Calculated properties

CuZrNS [R-3m] / HSEsol / volume: 13.9 Å³/atom
Sm2Mg2NiCuBi4 [Pmm2] / HSE06+D3 / volume: 24.2 Å³/atom
feldspar-type Ga2SrSi2O8 / r2SCAN / volume: 14.1 Å³/atom [observed: volume 13.97 Å³/atom (diffraction)]
Rh2InSb [Fm-3m] / r2SCAN / volume: 17.0 Å³/atom
Ca6La5InGa18O6S36 [P1] / HSE06 / volume: 22.0 Å³/atom
Lu2S3 (lutetium sulfide) [Ia-3] / r2SCAN / volume: 23.9 Å³/atom
Zr3O3N2 [Cmcm] / r²SCANh / volume: 14.2 Å³/atom
Ga2CuLiO4 [P21] / HSE06 / volume: 11.4 Å³/atom
Co3Sn4 [C2/m] / r2SCAN / volume: 17.9 Å³/atom
Ni3Ca2 [P-3m1] / r²SCAN+rVV10 / volume: 21.9 Å³/atom
UTh2Gd2O10 [C2/m] / r2SCAN / volume: 13.6 Å³/atom
CdIr5NiMgB2 [P2/m] / r2SCAN / volume: 13.1 Å³/atom
MgScO4B [Pnma] / r2SCAN / volume: 10.2 Å³/atom
AlSiS3 [R-3] / r²SCAN+rVV10 / volume: 19.3 Å³/atom
RbKHfO4 [P21/c] / r2SCAN / volume: 17.1 Å³/atom
Re2MgN4 [Cmc21] / r2SCAN / volume: 11.1 Å³/atom